At the HISS level, cubic CoZn (Pm-3m, cubic) (remark: doubtful) shows a net magnetic moment μ of 0.9 μ_B/atom.

At the AM05+SOC level, HfZnAl2 (I4/mmm) shows a density of electronic states g(E) within roughly 0.2 eV on either side of the Fermi level of 0.667 states/eV per atom and an avg. Fermi velocity v_F of 4.742 10⁵ m/s.

According to PBEsol, hexagonal Hf6NiGe2 (P-62m, hexagonal) (+0.5% [0001] uniaxial strain) has a min. optical phonon freq. at Γ (imag. as negative) of 98.76 cm-1.

According to PET-MAD-S 1.6 (machine-learned potential), Na4InI5 (Immm) (on the lattice of Na4AgI5) (remark: without LO-TO splitting) has a highest optical phonon frequency at Γ of 172 cm-1.

At the MN15-L level, tetragonal TiPtAu (I4mm, tetragonal) shows a density of electronic states g(E) within roughly 0.2 eV on either side of the Fermi level of 0.417 states/eV per atom and an avg. Fermi velocity v_F of 4.438 10⁵ m/s.

At the PBEsol level, rhombohedral BiAlF6 (R-3, rhombohedral) (at p = 16 GPa) (remark: without LO-TO splitting) shows a highest optical phonon frequency at Γ of 643 cm-1.

According to PBEsol, rhombohedral TaW2B6 (R-3m, rhombohedral) (-1.5% [11-20] uniaxial strain) has an atomic volume of 9 Å^3/atom.

According to HSE06, orthorhombic LaPd4Zn (Cmmm, orthorhombic) has a min. optical phonon freq. at Γ (imag. as negative) of 54.12 cm-1.

According to r2SCAN, monoclinic Ba2LaBiO6 (C2/m, monoclinic) has a calculated bandgap of 2.6 eV. As measured, it has a band gap of 1.6 eV (optical absorption).

According to LDA, tetragonal MgPbP2 (I-42d, tetragonal) has an atomic volume of 25 Å^3/atom.

At the rMGGAC level, tetragonal Cs2WO4 (I-42m, tetragonal) shows a CBM effective mass of 0.66 m_e.

At the r2SCAN level, LaYC4 (Cmmm) shows an atomic volume of 16 Å^3/atom.

At the HSE03 level, rock-salt ZnO (Fm-3m, cubic) (strained +1.8% in shear between [110] and [001]) shows a calculated bandgap of 2.4 eV. Experimentally, unstrained ZnO (P63mc) has a band gap of 3.2 eV (300 K).

According to PET-MAD-S 1.6 (machine-learned potential), rhombohedral GaAl3PSb3 (R3m, rhombohedral) has a ΔE_f of -0.3 eV per atom.

According to PBEsol+DMFT, cubic Mn2CoAl (F-43m, cubic) ((110) biaxial strain, ε = -3%) has a calculated bandgap of 0.0 eV.

At the HSE06 level, orthorhombic Al3PAs2 (Imm2, orthorhombic) shows a calculated bandgap of 2.1 eV.

At the RS-DDH level, rhombohedral SrSnF6 (R-3m, rhombohedral) shows a calculated smallest direct gap of 10.08 eV.

At the HSE06 level, cubic WIr7 (Fm-3m, cubic) shows a min. optical phonon freq. at Γ (imag. as negative) of 98.63 cm-1.

According to r2SCAN, Y3BiO2S4 (Cm) has a mean electronic dielectric constant ε_∞ of 7.126 and an isotropically averaged refractive index n(λ → ∞) of 2.669.

At the RPA@r2SCAN level, Rh3PtB4 (C222) (remark: doubtful: the cell and its end members may not have kept one structure) shows an E_mix (ref. PtB and RhB, both I4/mmm) of 50.58 meV atom⁻¹.

According to PET-OMAD-S (machine-learned potential), orthorhombic ScGe2TaO6 (Amm2, orthorhombic) has an atomic volume of 13 Å^3/atom.

At the PBEsol level, tetragonal Mg3VRh4 (P4/mmm, tetragonal) shows a min. optical phonon freq. at Γ (imag. as negative) of 129.0 cm-1, a 300 K lattice-scattering resistivity in the basal plane of 11.92 μΩ-cm, a phonon-limited electrical resistivity ρ_c at 300 K of 7.360 μΩ-cm, a dimensionless electron–phonon coupling λ_el-ph of 0.150 and an electron mean free path at 300 K of 18.98 nm.

According to HISS, orthorhombic Fe3PtB2 (Fmm2, orthorhombic) has a calculated bandgap of 0.0 eV.

According to HSE06, trigonal TaZrVN3 (P3, trigonal) has a density of electronic states g(E) within roughly 0.4 eV on either side of the Fermi level of 0.226 states/eV per atom.

At the HSE06 level, tetragonal Rb2CrF5 (P4/mmm, tetragonal) ((001) biaxial strain, ε = +1.5%) shows a calculated bandgap of 5.2 eV.

At the HISS level, tetragonal Na2HgSiS4 (I-42m, tetragonal) (-4.5% strain along [110], no Poisson relaxation) shows a calculated bandgap of 3.0 eV.

According to PBEsol, rhombohedral K4STe (R-3m, rhombohedral) has a Voigt–Reuss–Hill shear modulus of 7.66 GPa, a polycrystalline Young's modulus (Hill) of 19.93 GPa, an elastic constant C11 of 25.47 GPa, an elastic constant C12 of 12.06 GPa and an elastic constant C13 of 11.93 GPa.

At the r2SCAN level, tetragonal Y6InAgZn4 (I4/mmm, tetragonal) shows a density of 5.979 g/cm3, a mean distance to the closest neighbouring atom of 3.104 Å, a cell parameter a of 5.097 Å, a cell length c of 21.76 Å, a mean interatomic distance between silver and its 8 nearest neighbouring atoms of 3.201 Å and a mean interatomic distance between indium and its 8 nearest neighbouring atoms of 3.201 Å.

At the LDA level, tetragonal Rb2HfIBr5 (I4mm, tetragonal) shows a calculated bandgap of 2.5 eV.

According to r2SCAN, hexagonal Cu6GaGe (P-6m2, hexagonal) has a calculated bandgap of 0.0 eV.

At the rVV10 level, trigonal Pt2S3Te (P3m1, trigonal) ((0001) biaxial strain, ε = +1.5%) shows an atomic volume of 21 Å^3/atom.

According to PBEsol, rhombohedral Mg2AlIn3Se8 (R-3m, rhombohedral) (remark: doubtful) has a static dielectric constant of 14.